Simulation summary

Formula  Space group  System  Method  Remark  Result  experiment
Pd1 Si2 Zr2  Immm, no. 71  neutral V(Si), 35-atom cell, from the pure elements  GGA-PBEsol  -  E_form 3.0 eV  -
Ag2 Al1 Mn2 S6  C2/m, no. 12  -  GGA-PBEsol  -  near-Fermi-level density of states (DOS, window half-width ≈ 0.4 eV) 0.377 states/eV per atom; spin polarization near EF -86.86 %; maximum site-projected spin moment 2.382 Bohr magnetons  -
B3 C1 Mo4 Ta2  Amm2, no. 38  -  HSE  doubtful: it includes the strain energy of another functional's geometry  heat of formation -0.3 eV/atom  -
Hf6 P1 Si2  P31m, no. 157  neutral Si(P), 54-atom cell, from the pure elements  r²SCAN  -  E_form 1.1 eV  -
In1 Pd4 Sc2 Y1  R-3m, no. 166  (10-10) surface plane, 6.7 Å film  HSE  doubtful: it includes the strain energy of another functional's geometry  surface energy per unit area 1.3 J m⁻²  -
hexagonal Gd2O3  -  (11-20) surface plane, 5.6 Å film  EV93  -  VBM depth below vacuum 3.0 eV  -
Hg2 Mg1 Te5 Zn2  Imm2, no. 44  (1 0 0) surface plane, 6.7 Å film  r²SCAN  -  electron affinity 3.8 eV  -
Pd1 Sr2 Zn1  R3m, no. 160  neutral Zn(i), 28-atom cell, from the pure elements  LDA  doubtful: it includes the strain energy of another functional's geometry  E_form 0.2 eV  -
Cu3 Sb1 Se1 Te3  Cm, no. 8  -  GGA-PBEsol  -  volume per atom 26 A^3/atom  -
Pd3ZnIn2  P4/mmm  (101) surface, 6.0 Å film  r²SCAN  -  near-Fermi-level density of states (DOS, window half-width ≈ 0.2 eV) 0.438 states/eV per atom  -
orthorhombic InS  Pnnm  -  PET-MAD-S 1.6+D3(BJ) (machine-learned potential)  -  volume per atom 24 A^3/atom  volume 23.29 Å³/atom (diffraction)
B2 W1  R-3m, no. 166  -  HSE  -  near-Fermi-level density of states (DOS, window half-width ≈ 0.2 eV) 0.261 states/eV per atom  -